Calculations on Cd substituting for In in chalcopyrite CuInSe2 (space group I-42d) (1 in 8) with MACE-MPA-0+D3(BJ) (machine-learned potential) yield a substitution energy of 0.07 eV.
Calculations on IrWO5(010) surface (space group Amm2) (thickness t = 3.9 Å) with DFT-PBE (remark: doubtful: it includes the strain energy of another functional's geometry) yield a surface energy of 0.48 J/m2.
With DFT-PBEsol, we obtain for neutral Va_N (next to 1 Ge and 3 Si) in GeSi2N4 (space group Imma) (28-atom cell, μi = μi(pure element)) a formation energy of 4.35 eV.
Calculations on Cu_Fe (12-fold site) in Fe2As (diiron arsenide) (space group P4/nmm) (1 in every 16 substituted) with DFT-PBEsol yield a substitution energy of 0.72 eV.
Calculations on FePtSi4(11-20) surface (space group R-3m) (thickness t = 5.7 Å) with DFT (LDA) (remark: doubtful) yield a work function of 5.06 eV.
With HSEsol, we obtain for neutral Va_Cr in FeCr2S4 (iron chromium sulfide) (space group Fd-3m) (supercell of 28 atoms) a net spin moment of the cell of 2.002 μB and a largest spin moment on one atom of 3.557 μB.
Calculations on Cd_Zn (site 2 of 2) in MgZn3Te4 (space group Pmm2) (1 in every 12 substituted) with r2SCAN+rVV10 (remark: doubtful: it includes the strain energy of another functional's geometry) yield a substitution energy of 0.08 eV.
Calculations on Cu_Pd in LiPd2Sn (space group Fm-3m) (1 in every 16 substituted) with BLYP (remark: doubtful: it includes the strain energy of another functional's geometry) yield a substitution energy of 0.98 eV.
As measured, bulk ZrO2 (tetragonal, P42/nmc) has a band gap of 5.8 eV. With DFT-r2SCAN, we obtain for t-zirconia(100) surface (thickness t = 21.7 Å) a calculated band gap of 4.03 eV.
With MS2, we obtain for neutral Va_Si in SnSiC2 (space group P-4m2) (supercell of 32 atoms) a net spin moment of the cell of 3.994 μB and a largest spin moment on one atom of 0.372 μB.
Calculations on Zr2Pt2GeSi (space group R3m) with PET-OMat-S+D3(BJ) (machine-learned potential) yield a lowest optical phonon at the zone centre (negative if imaginary) of 76.19 cm⁻¹.
Measurements on K (Im-3m) find a volume of 71.77 Å³/atom (66 K, diffraction). With PET-MAD-S 1.6 (machine-learned potential), we obtain for body-centered cubic potassium a volume of 75.4 Å³/atom.
Calculations on CrMnTe2 (space group P-3m1) with DFT-PBEsol yield a lattice constant a of 4.086 Å, a lattice constant c of 5.800 Å, a density of 7.170 g/cm³, a mean distance to the nearest neighbour of 2.761 Å and a shortest distance between two atoms of 2.753 Å.
With DFT-PBE, we obtain for RuIrCo(100) surface (space group Imm2) (thickness t = 6.7 Å) a mean distance to the nearest neighbour of 2.531 Å, a distance between the film's outermost nuclei of 5.115 Å and a shortest distance between two atoms of 2.507 Å.
Calculations on neutral N_i in W2B (ditungsten boride) (space group I4/mcm) (B-rich limit, 24-atom supercell) with DFT-PBE (remark: doubtful: it includes the strain energy of another functional's geometry) yield a formation energy of 2.60 eV.
Calculations on Sn3S2Se4 (space group C2/m) with PBE+D3(BJ) yield a lattice constant a of 19.62 Å, a lattice constant b of 3.788 Å, a lattice constant c of 5.955 Å, a density of 5.524 g/cm³, a mean distance to the nearest neighbour of 2.653 Å and a β of the conventional cell of 90.00 °.
With MACE-MPA-0 (machine-learned potential), we obtain for an atomically thin sheet of Al2Ga2TeSeS2 a mean in-plane Young's modulus of the sheet of 49.29 N/m and an energy of mixing from Ga4TeSeS2 and Al4TeSeS2 as such sheets of -26.48 meV/atom.
Calculations on Hg_In in Sc3InN4 (space group I4/mmm) (1 in every 4 substituted) with DFT-PBEsol yield a substitution energy of 2.84 eV.
In the lab, Au (Fm-3m) shows a = 4.08 Å (fcc) and a density of 19.283 g/cm³ (single crystal, 296.5 K). Calculations on Au (gold) with DFT-PBE yield a lattice constant a of 4.177 Å, a density of 17.96 g/cm³, a mean distance to the nearest neighbour of 2.953 Å and a mean distance from Au to its 12 nearest neighbours of 2.953 Å.
With r2SCAN+rVV10, we obtain for PdAuSn8(010) surface (space group C222) (thickness t = 11.5 Å) a work function of 4.19 eV.
Calculations on the (001) surface of PdNiSi2 (space group P21/m) (5.8 Å film) with DFT-PBEsol yield a mean distance to the nearest neighbour of 2.299 Å, a distance between the film's outermost nuclei of 4.640 Å and a shortest distance between two atoms of 2.258 Å.
Calculations on neutral Va_Cr in K3NaCr2O8 (space group P-3m1) (supercell of 28 atoms) with DFT-PBE yield a net spin moment of the cell of 6 μB and a largest spin moment on one atom of 1.482 μB.
Calculations on Al_Sn (4-fold site) in Sn3N4 (tin nitride) (space group I4_1/amd) (1 in every 12 substituted) with PBEsol+D3(BJ) yield a largest spin moment on one atom of 0.119 μB.
With PBE+D3(BJ), we obtain for an atomically thin sheet of Hf4Se3S5 (space group Cm) (layer count 2) an ionization potential of 5.85 eV.
With DFT-r2SCAN, we obtain for neutral N_i in Ti2N2O (space group Cmc2_1) (supercell of 30 atoms) a calculated gap between filled and empty levels of 0.787 eV.
Calculations on the (11-20) surface of Ba2N (space group R-3m) (9.8 Å film) with optB86b-vdW yield a work function of 2.39 eV.
With DFT-PBE, we obtain for N_O (3-fold site) in SrAg4PbO4 (space group C2) (1 in every 12 substituted) a net spin moment of the cell of 1 μB and a largest spin moment on one atom of 0.439 μB.
With DFT-PBEsol, we obtain for cuprostibite (dicopper antimonide) a density of states within about 0.2 eV of the Fermi level of 0.305 states/eV per atom.
With DFT-r2SCAN, we obtain for AlGaP2 (space group P-4m2) a density of 3.229 g/cm³, a mean distance to the nearest neighbour of 2.365 Å, a mean distance from Al to its 4 nearest neighbours of 2.365 Å and a mean distance from Ga to its 4 nearest neighbours of 2.368 Å.
Calculations on NbVC(11-20) surface (space group P3m1) (thickness t = 6.1 Å) with DFT (LDA) yield a work function of 3.28 eV.
With PBE+D3, we obtain for Sb substituting for Ge (site 2 of 2) in CdGeAs2 (space group Amm2) (1 in 8) a density of states within about 0.4 eV of the Fermi level of 0.298 states/eV per atom.
Calculations on Mg4ZnO5(010) surface (space group Immm) (thickness t = 6.3 Å) with DFT-PBEsol yield a calculated band gap of 2.68 eV.